Simulation summary

Mg2 Se1 Te1 (R3m) / PBE0 / computed minimum direct energy gap: 3.257 eV
TaVO5 (P21/m) / DFT-PBE / mh* (harmonic average over directions): 2.504 mₑ
dhcp palladium (P63/mmc), starting from the P63/mmc structure / EAM (force field) / K0: 195 GPa; vs observed: Pd (Fm-3m): bulk modulus 195 GPa
10H-ZnS (P63mc), +1.6% biaxial strain in the (0001) plane / DFT (LDA) / electron effective mass m*: 0.16 mₑ; vs observed: unstrained ZnS (phase not stated): electron mass 0.28 m_e (at Γ)
rocksalt tantalum(IV) carbide, uniaxial [001] strain of +1.5% / PET-MAD-S 1.6 (machine-learned potential) (remark: without LO-TO splitting) / highest phonon wavenumber at q = 0 (without LO–TO splitting): 520 cm-1
CdHgS2 (P3m1) / PET-OMat-S (machine-learned potential) / K0: 51 GPa
Ba1 Se1 Te1 Zn1 (R3m) / DFT-PBEsol / electron effective mass m*: 0.12 mₑ
Cu7 In1 O4 (C2/m) / LDA+U / computed minimum direct energy gap: 0.766 eV
ScTe (scandium monotelluride) (P63/mmc), uniaxial [0001] strain of +3% / DFT-PBEsol / volume: 24.5 Å³ per atom; vs observed: unstrained ScTe (P63/mmc): volume 24.71 Å³/atom (293 K, diffraction)
FeB-type YPt (Pnma), uniaxial [001] strain of -1.2% / DFT-PBE / DOS within ~0.2 eV of EF: 0.586 states/eV per atom
C1 Pb1 Si1 Sn1 (R3m) / SCAN (remark: doubtful: it includes the strain energy of another functional's geometry) / formation energy: 0.19 eV/atom
Cd1 O5 Zn4 (R3m) / MACE-MPA-0 (machine-learned potential) / polycrystalline shear modulus in the Voigt-Reuss-Hill approximation: 33.69 GPa / polycrystalline Young's modulus (Hill): 92.11 GPa / C11: 171.2 GPa / C12: 86.03 GPa / C13: 80.58 GPa / C33: 204.8 GPa
CoSi2 (Fm-3m), on the lattice of RuSi2 / DFT-PBEsol / magnetization M: 0.00 μB/atom
Sb2Se3 (diantimony triselenide) (Pnma) / revTPSS / mh* (harmonic average over directions): 0.434 mₑ
Ba2 Cu1 O6 Sc2 (I4/mmm) / DFT-r2SCAN / DOS within ~0.4 eV of EF: 0.104 states/eV per atom
Al2 Ga3 In1 P6 (R3) / DFT-PBEsol / C13: 39.79 GPa / C33: 173.2 GPa / C44: 36.52 GPa